Simulation summary

Li2ICl (space group P4/mmm) by PBEsol -> Voigt–Reuss–Hill shear modulus 16.81 GPa, Hill Young's modulus EH 41.59 GPa, Γ-point frequency of the computational cell's topmost phonon branch 333.0 1/cm, ν_VRH 0.237, aggregate compressional wave velocity VP 3.790 km/s, transverse sound velocity vt of the polycrystalline aggregate 2.225 km/s
silicon carbide (space group P63/mmc) by PBEsol -> D(E) averaged from about 0.2 eV below to about 0.2 eV above EF 0.119 states/eV per atom, energy relative to zinc blende 706.7 meV atom⁻¹
InAlPAs (space group P3m1), -1.2% biaxial strain in the (0001) plane by PBEsol -> lowest zone-center optical phonon frequency (negative if imaginary) 55.83 1/cm, κl,avg (300 K) 29.74 W/(m·K), lattice thermal conductivity perpendicular to the c axis at 300 K 30.68 W/(m·K), c-axis κ_lat at 300 K 27.86 W/(m·K), Tr(κL)/3 at 300 K with zero isotopic mass variance 29.79 W/(m·K)
Na (space group Im-3m) by PBEsol -> average volume per atom 36 Å^3/atom; vs measured: volume 37.71 Å³/atom (5 K, diffraction)